[r²SCAN] Sr5Ge2N6 (C2/c): computed VBM–CBM gap = 1.9 eV
[HSE] Y7Cu3Te12 (P1): computed VBM–CBM gap = 1.0 eV
[HSE] VBiPbO5 (C2/m): computed VBM–CBM gap = 3.7 eV
[DD-r2SCANH with spin-orbit coupling] SrGe2O5 (Cmce): computed VBM–CBM gap = 5.6 eV
[HSEsol] CdGeP2 chalcopyrite: computed VBM–CBM gap = 1.8 eV; vs experimental value: band gap 1.72 eV
[HSE] ordered Sr0.75Ca0.25O (Cmmm): computed VBM–CBM gap = 4.8 eV
[r2SCAN0] Mg(IO3)2·H2O (P21/c): computed VBM–CBM gap = 6.4 eV
[r2SCAN+rVV10] CdSnSbP (Cc): computed VBM–CBM gap = 0.3 eV
[r2SCAN+rVV10] SnB4S7 (Pmn21): computed VBM–CBM gap = 2.5 eV
[GW (G0W0 from HSE06)] GaHg2AgTe4 (I-42m), start: HSE06: computed VBM–CBM gap = 0.8 eV
[HSE] VZr11O24 (P1): computed VBM–CBM gap = 3.4 eV
[DD-RSH-CAM with spin-orbit coupling] SnZr3O8 (P-43m): computed VBM–CBM gap = 6.7 eV
[HSE] ordered Ge0.5Si0.5O2 (I-4): computed VBM–CBM gap = 6.7 eV
[G0W0 with spin-orbit coupling] hexagonal LiI: computed VBM–CBM gap = 6.5 eV; vs experimental value: LiI (P63mc): optical gap 6.12 eV (film, exciton spectrum)
[r²SCAN] NdCoSi2 (Cmcm) (remark: 4f levels left out): computed VBM–CBM gap = 0.0 eV
[GGA-PBEsol] MoTi4Te4 (I4/m): computed VBM–CBM gap = 0.0 eV
[HSE] Y2Te3 (Fddd): computed VBM–CBM gap = 1.3 eV
[HSE] ZnCu2SiSe2S2 (C2): computed VBM–CBM gap = 2.4 eV
[r2SCAN+rVV10] CdGaON (Pca21): computed VBM–CBM gap = 0.8 eV
[PBE0] ZrPbO4 (P2/c): computed VBM–CBM gap = 4.2 eV
[HSE] Sr2Sb2O7 (Imma): computed VBM–CBM gap = 3.3 eV; vs experimental value: band gap 3.86 eV (powder, UV-vis diffuse reflectance)
[HSE] Cd2OTe (I-42d): computed VBM–CBM gap = 0.5 eV
[r²SCAN] antiperovskite Mn3NiN (Pm-3m): computed VBM–CBM gap = 0.0 eV
[r2SCAN+U] Pd3MnO6 (Cmmm): computed VBM–CBM gap = 0.3 eV
[TASK] AlIn2N3 (Cmc21): computed VBM–CBM gap = 2.0 eV
[DD-RSH-CAM with spin-orbit coupling] zircon-type ZrSiO4: computed VBM–CBM gap = 8.1 eV; vs experimental value: band gap 6.5 eV (body-centred tetragonal, approximate experimental value)
[an optimally tuned hybrid with spin-orbit coupling] stannite-type SnZnCu2S4: computed VBM–CBM gap = 1.3 eV
[HSE] CsN (Immm): computed VBM–CBM gap = 0.9 eV
[DD-RSH-CAM] ordered Sc0.25Al0.75N (Amm2): computed VBM–CBM gap = 4.9 eV
[HSE] Cd2P3Cl (C2/c): computed VBM–CBM gap = 1.9 eV; vs experimental value: band gap 1.87 eV (powder)
[r2SCANh] ordered Ge0.75Si0.25 (P-4m2): computed VBM–CBM gap = 1.0 eV
[DD-r2SCANH with spin-orbit coupling] CaZn4O5 (P3m1): computed VBM–CBM gap = 2.9 eV